Calculated properties

HfNbSi₂ (Cmmm) was studied in DFT-PBEsol (remark: doubtful: it includes the strain energy of another functional's geometry), where its formation energy from the elements equals -0.46 eV per atom.

Re₂Cr (P3̄m1) was studied in DFT (LDA), where its volume per atom equals 13.5 Å^3/atom.

antimony dioxide (Fm3̄m) (P = 16 GPa) was studied in LAK, where its computed energy band gap equals 0.00 eV. In the lab, SbO2 (Pna21) at ambient pressure shows a band gap of 3.26 eV (powder, UV-vis absorption at room temperature).

GaBNP (P3m1) was studied in PBE+D4, where its wavenumber of the lowest-lying optical phonon at the Brillouin zone centre (negative if imaginary) equals 179.4 cm⁻¹.

In₃Au (Fm3̄m) (keeping the In₃Ga lattice) was studied in DFT (LDA) (remark: doubtful), where its average electron speed at the Fermi level equals 11.14 10⁵ m/s.

copper monoiodide (P4/nmm) (+2% uniaxial strain parallel to [110]) was studied in optB88-vdW, where its volume per atom equals 26.9 Å^3/atom. Experiment gives unstrained CuI (F-43m) a volume of 29.08 Å³/atom (diffraction).

Within DFT-r2SCAN, zinc-blende mercury(II) selenide (F4̄3m) (biaxial ε∥ = +0.75%, (001) plane) is found to have a wavenumber of the lowest-lying optical phonon at the Brillouin zone centre (negative if imaginary) of 112.2 cm⁻¹.

La₃YO₆ (P3m1) (biaxial ε∥ = +1%, (0001) plane) was studied in DFT-PBE, where its strain energy per atom equals 2.083 meV atom⁻¹ and its average in-plane normal stress (+ tensile, − compressive) equals 2.165 GPa.